Within HSE06, In3GaP3As (space group Cm) is found to have a computed Eg^dir of 1.114 eV. SiO2 (silica) (space group Cc) (biaxially strained by +0.8% in the (010) plane) was studied in HISS, where its computed Eg^dir equals 8.466 eV. As measured, unstrained SiO2 (P42/mnm) has an optical gap of 8.75 eV (single crystal, 290 K, optical absorption threshold). Within HSE06, Mg2AsP7 (space group P1) is found to have a computed Eg^dir of 1.231 eV. PbGeSi4 (space group Cm) was studied in HSE06, where its computed Eg^dir equals 0.781 eV. Sc2ZnO4 (space group R3m) was studied in vdW-DF-cx+U, where its computed Eg^dir equals 3.212 eV. Within evGW0@r2SCAN, Na3In2GaO6 (space group P-31m) (+2% [0001] uniaxial strain) is found to have a computed Eg^dir of 4.155 eV. Within PBEsol+D3(BJ), AlBP2 (space group P3m1) (at a pressure of 2.5 GPa) (remark: doubtful: the gap is so narrow that the bands may be crossed or inverted) is found to have a computed Eg^dir of 1.329 eV. Within HSE06, Zr3N2O3 (space group Cmcm) is found to have a computed Eg^dir of 4.207 eV. MgLaCuP2 (space group P3m1) (biaxially strained by -2.4% in the (11-20) plane) was studied in HSE06, where its computed Eg^dir equals 1.814 eV, its strain-induced change in total energy equals 12.85 meV per atom and its average in-plane stress (tensile positive) equals -4.278 GPa. Sr2HfO4 (space group Pbam) (biaxially strained by -1.5% in the (001) plane) was studied in PBEsol, where its computed Eg^dir equals 3.383 eV. AlN (space group F-43m) (+3.38% shear strain between [110] and [001]) was studied in GW (G0W0 from r2SCAN), where its computed Eg^dir equals 6.010 eV. When AlN (F-43m) is measured, the smallest direct gap is 5.93 eV (film, spectroscopic ellipsometry). Within HSE06, NaCaCdInBr6 (space group R3) is found to have a computed Eg^dir of 3.581 eV. Within r2SCAN, Rb2MgGeTe4 (space group I-42m) (biaxially strained by +1.6% in the (100) plane) is found to have a computed Eg^dir of 1.255 eV. Within HSE06, MgCdO2 (space group Pmmn) is found to have a computed Eg^dir of 3.100 eV. K2ZnSe2 (space group Ibam) (constrained to the K2ZnTe2 lattice) was studied in DD-RSH-CAM, where its computed Eg^dir equals 3.464 eV. ScInN2 (space group R3m) was studied in GW (G0W0 from HSE06), where its computed Eg^dir equals 2.467 eV. Within PBE0+SOC, Al5P2As3 (space group R3m) is found to have a computed Eg^dir of 3.623 eV. Within HSE06, ZnCd4S2Se3 (space group Imm2) is found to have a computed Eg^dir of 1.759 eV. Within HSE06, Ag2CdGeS4 (space group I-4) (biaxially strained by +1.5% in the (001) plane) is found to have a computed Eg^dir of 1.960 eV, a strain-induced change in total energy of 1.590 meV per atom and an average in-plane stress (tensile positive) of 0.718 GPa. When unstrained Ag2CdGeS4 (orthorhombic, Pna2_1, Pna21) is measured, the band gap is 2.32 eV. Within r2SCAN+rVV10, K3RbAg2Bi2 (space group Pm) is found to have a computed Eg^dir of 1.207 eV. Within RS-DDH, CaGeBr4 (space group C2/m) (on the lattice of CaGeCl4) is found to have a computed Eg^dir of 3.799 eV. NaHTe (space group C2) was studied in PBEsol+SOC, where its computed Eg^dir equals 2.130 eV. Within DSH, NaZnSH (space group R-3m) is found to have a computed Eg^dir of 5.100 eV. Sr2ScAgO4 (space group P4/mmm) (constrained to the Ba2ScAgO4 lattice) was studied in CAM-B3LYP, where its computed Eg^dir equals 6.330 eV.